[PET-OMAD-S (machine-learned potential)] trigonal Hf3Zr2WN6 in P3m1 (remark: without LO-TO splitting): highest Γ-point phonon frequency = 623 cm⁻¹
[LDA] tetragonal CO2 in P4_2/mnm, at p = 4 GPa (remark: without LO-TO splitting): highest Γ-point phonon frequency = 2396 cm⁻¹; vs expt.: CO2 (alpha-CO2 (cubic), Pa-3): highest zone-centre phonon 2344 cm⁻¹ (film, 65 K, infrared transmission spectroscopy)
[SevenNet-0 (machine-learned potential)] cubic ZrRuFePb in F-43m (remark: without LO-TO splitting): highest Γ-point phonon frequency = 155 cm⁻¹
[HISS] cubic Ca6Sc2O in Fm-3m (remark: without LO-TO splitting): highest Γ-point phonon frequency = 242 cm⁻¹
[PBEsol] trigonal Cs2CeBr6 in P-3m1 (remark: without LO-TO splitting): highest Γ-point phonon frequency = 199 cm⁻¹
[HISS] NbPd in P4/nmm (remark: without LO-TO splitting): highest Γ-point phonon frequency = 251 cm⁻¹
[PET-OMAD-S (machine-learned potential)] rhombohedral Mg4ZnTe5 in R3m (remark: without LO-TO splitting): highest Γ-point phonon frequency = 279 cm⁻¹
[MACE-MPA-0+D3(BJ) (machine-learned potential)] trigonal Er2CCl2 in P-3m1 (remark: without LO-TO splitting): highest Γ-point phonon frequency = 446 cm⁻¹
[r2SCAN] rhombohedral HgMgS2 in R3m (remark: without LO-TO splitting): highest Γ-point phonon frequency = 333 cm⁻¹
[PET-OMat-S (machine-learned potential)] trigonal Na2LiMnH6 in P-3m1 (remark: without LO-TO splitting): highest Γ-point phonon frequency = 1701 cm⁻¹
[optPBE-vdW] tetragonal KAlSe2 in I4/mcm (remark: without LO-TO splitting): highest Γ-point phonon frequency = 388 cm⁻¹
[EAM (force field)] trigonal FeCo2Pd in P3m1 (remark: without LO-TO splitting): highest Γ-point phonon frequency = 287 cm⁻¹
[MACE-MPA-0 (machine-learned potential)] orthorhombic Ba4Ga3Si in Pmm2 (remark: without LO-TO splitting): highest Γ-point phonon frequency = 193 cm⁻¹
[MACE-MPA-0 (machine-learned potential)] monoclinic PdAuAg2Bi6 in P2 (remark: without LO-TO splitting): highest Γ-point phonon frequency = 118 cm⁻¹
[EAM (force field)] CuPtNi2Al2 in Amm2 (remark: without LO-TO splitting): highest Γ-point phonon frequency = 312 cm⁻¹
[SevenNet-0 (machine-learned potential)] cubic La2NiCu in Fm-3m (remark: without LO-TO splitting): highest Γ-point phonon frequency = 91 cm⁻¹
[EAM (force field)] hexagonal PtAg5 in P-62m (remark: without LO-TO splitting): highest Γ-point phonon frequency = 182 cm⁻¹
[HSE06] tetragonal Nb5Au3 in P4/mmm (remark: without LO-TO splitting): highest Γ-point phonon frequency = 250 cm⁻¹
[rVV10] triclinic C12H10Br2ZnN2O4 in P-1 (remark: without LO-TO splitting): highest Γ-point phonon frequency = 3125 cm⁻¹
[SevenNet-0 (machine-learned potential)] B2 WMo in Pm-3m, +2% biaxial strain in the (001) plane, other dimensions held (remark: without LO-TO splitting): highest Γ-point phonon frequency = 67 cm⁻¹
[PBEsol] tetragonal Cs2PbCl2At2 in I4/mmm (remark: without LO-TO splitting): highest Γ-point phonon frequency = 138 cm⁻¹
[PBEsol] tetragonal InScB2N4 in I-42m (remark: without LO-TO splitting): highest Γ-point phonon frequency = 853 cm⁻¹
[rVV10] triclinic C24H18N6 in P-1, at p = 0.5 GPa (remark: without LO-TO splitting): highest Γ-point phonon frequency = 3189 cm⁻¹
[PBEsol] trigonal Ac2SeTeF2 in P-3m1 (remark: without LO-TO splitting): highest Γ-point phonon frequency = 271 cm⁻¹